At the DFT-PBEsol level, trigonal dimolybdenum boride (Mo₂B) in P3̄1m, no. 162 shows a cell volume per atom of 12.8 Å^3/atom. When Mo2B (I4/mcm) is measured, the volume is 12.15 Å³/atom (diffraction).

At the WC level, tetragonal CrRePt₆ in P4/mmm, no. 123 (remark: doubtful: it includes the strain energy of another functional's geometry) shows a heat of formation of -0.11 eV/atom.

At the DFT-r2SCAN level, HfWSeTe3 in Pm shows a N(E) within ~0.2 eV of E_F of 0.538 states/eV per atom.

At the DFT-r2SCAN level, trigonal AcMnTeO₆ in P3̄1c, no. 163 shows a net magnetization of 0.44 Bohr magnetons per atom.

At the DFT-PBEsol level, LaLuCu2O4 in P-3m1 shows a VRH shear modulus G of 27.77 GPa, a polycrystalline Young's modulus (Hill) of 77.28 GPa, an elastic tensor component C11 of 166.5 GPa, an elastic tensor component C12 of 72.51 GPa and an elastic tensor component C13 of 92.49 GPa.

At the DFT-HSE06 level, Heusler MnCo₂Si in Fm3̄m, no. 225 ((111) in-plane biaxial strain of -1%) shows a net magnetization of 1.26 Bohr magnetons per atom. When unstrained MnCo2Si (Fm-3m) is measured, the saturation moment per atom is 1.27 μB.

At the DFT-HSE06 level, SrCu2O2 in I41/amd (-2% biaxial strain in the (100) plane) shows a cell volume per atom of 14.6 Å^3/atom.

At the PET-OMat-S (machine-learned potential) level, hexagonal NdAuAl in P6̄2m, no. 189 shows a heat of formation of -0.75 eV/atom.